| crystal | space group | case | method | heat of formation [eV atom⁻¹] | observed |
|---|---|---|---|---|---|
| CaMnO3 | Pnma | - | r²SCAN | -2.6 | formation enthalpy -1238 kJ/mol (powder) |
| KCdP7 | P321 | - | r²SCAN | -0.3 | - |
| Li2HgCl4 | I-4 | - | r2SCAN+rVV10 | -1.5 | - |
| MoF3 | R-3c | - | HSE | -2.6 | - |
| ScV3O6 | R3 | - | r2SCAN+rVV10 | -3.0 | - |
| FeNb2S6 | P63/mcm | - | r2SCAN+rVV10 | -0.9 | - |
| ScCo2B | Fm-3m | - | GGA-PBE | 0.0 | - |
| NaY2CuS4 | C2/m | - | r²SCAN | -1.8 | - |
| NaV2O4 | Cmcm | no spin | r²SCAN | -2.4 | - |
| alpha-Sr3(PO4)2 | R-3m | - | HSE | -3.0 | formation enthalpy -987.3 kcal/mol (298 K) |
| NaNO2 | Imm2 | - | GGA-PBE | -0.9 | formation enthalpy -359 kJ/mol, or -0.93 eV/atom (rhombic, 298 K) |
| EuPdPt2 | R-3m | - | r²SCAN | -0.8 | - |
| Th3PaO8 | R-3m | - | r²SCAN | -4.1 | - |
| Sr3CaO4 | Pm-3m | - | r2SCAN+rVV10 | -3.1 | - |
| BaB5C | P4mm | - | GGA-PBE | -0.2 | - |
| Sc2Zr3Sn3 | P63/mcm | - | r²SCAN | -0.7 | - |